Simulation summary

2H-WSe2 in P63/mmc, +2% biaxial strain in the (0001) plane, other dimensions held by GFN1-xTB (tight binding) (remark: without LO-TO splitting) -> maximum zone-center phonon frequency (no LO-TO splitting) 302 cm^-1 [experiment: unstrained WSe2 (P63/mmc): highest zone-centre phonon = 310 cm⁻¹ (resonant Raman scattering)]
ZrPtSi in Pnma by GGA-PBE (remark: without LO-TO splitting) -> maximum zone-center phonon frequency (no LO-TO splitting) 371 cm^-1
SbB3N4 in Imm2 by GFN1-xTB (tight binding) (remark: without LO-TO splitting) -> maximum zone-center phonon frequency (no LO-TO splitting) 1600 cm^-1
KMgSb in P4/nmm, -3% biaxial strain in the (001) plane, other dimensions held by PET-OMat-S (machine-learned potential) (remark: without LO-TO splitting) -> maximum zone-center phonon frequency (no LO-TO splitting) 272 cm^-1
YSc2N3 in C2/m by r²SCAN (remark: without LO-TO splitting) -> maximum zone-center phonon frequency (no LO-TO splitting) 625 cm^-1
InAl2N2As in I-4m2 by PET-OMAD-S (machine-learned potential) (remark: without LO-TO splitting) -> maximum zone-center phonon frequency (no LO-TO splitting) 537 cm^-1
chalcopyrite cadmium germanium diarsenide, (001) plane strained biaxially by +1.5% by LDA (remark: without LO-TO splitting) -> maximum zone-center phonon frequency (no LO-TO splitting) 261 cm^-1 [experiment: CdGeAs2 (I-42d): highest zone-centre phonon = 274 cm⁻¹ (at room temperature, by Raman scattering, on a slice of an ingot)]
ordered In0.4Ga0.6N in R3m by SevenNet-l3i5+D3(BJ) (machine-learned potential) (remark: without LO-TO splitting) -> maximum zone-center phonon frequency (no LO-TO splitting) 662 cm^-1
Ba2LaSbO6 in R-3, (0001) plane strained biaxially by -1% by PET-OMat-S (machine-learned potential) (remark: without LO-TO splitting) -> maximum zone-center phonon frequency (no LO-TO splitting) 692 cm^-1
barium zirconium trisulfide in P63/mmc by PET-OMat-S (machine-learned potential) (remark: without LO-TO splitting) -> maximum zone-center phonon frequency (no LO-TO splitting) 354 cm^-1
cubic lead(II) titanate in Pm-3m by GGA-PBE (remark: without LO-TO splitting) -> maximum zone-center phonon frequency (no LO-TO splitting) 462 cm^-1 [experiment: PbTiO3 (tetragonal, P4mm): highest zone-centre phonon = 794 cm⁻¹ (single crystal, A1(LO3) mode, Raman)]
InBAsSb in Pmm2 by PET-OMat-S (machine-learned potential) (remark: doubtful: it relaxed to a cell whose proportions differ from the given one's by over 8%; without LO-TO splitting) -> maximum zone-center phonon frequency (no LO-TO splitting) 570 cm^-1
zinc-blende HgSe in F-43m, +3% biaxial strain in the (001) plane by PET-OMAD-S (machine-learned potential) (remark: without LO-TO splitting) -> maximum zone-center phonon frequency (no LO-TO splitting) 124 cm^-1 [experiment: unstrained HgSe (F-43m): highest zone-centre phonon = 133 cm⁻¹ (90 K, Raman scattering)]
Na2CoMnO4 in P-3m1 by SevenNet-0 (machine-learned potential) (remark: without LO-TO splitting) -> maximum zone-center phonon frequency (no LO-TO splitting) 473 cm^-1
GeSi5C6 in P3m1 by GGA-PBEsol (remark: without LO-TO splitting) -> maximum zone-center phonon frequency (no LO-TO splitting) 920 cm^-1
ordered Cd0.5Zn0.5S in P3m1 by BLYP (remark: without LO-TO splitting) -> maximum zone-center phonon frequency (no LO-TO splitting) 312 cm^-1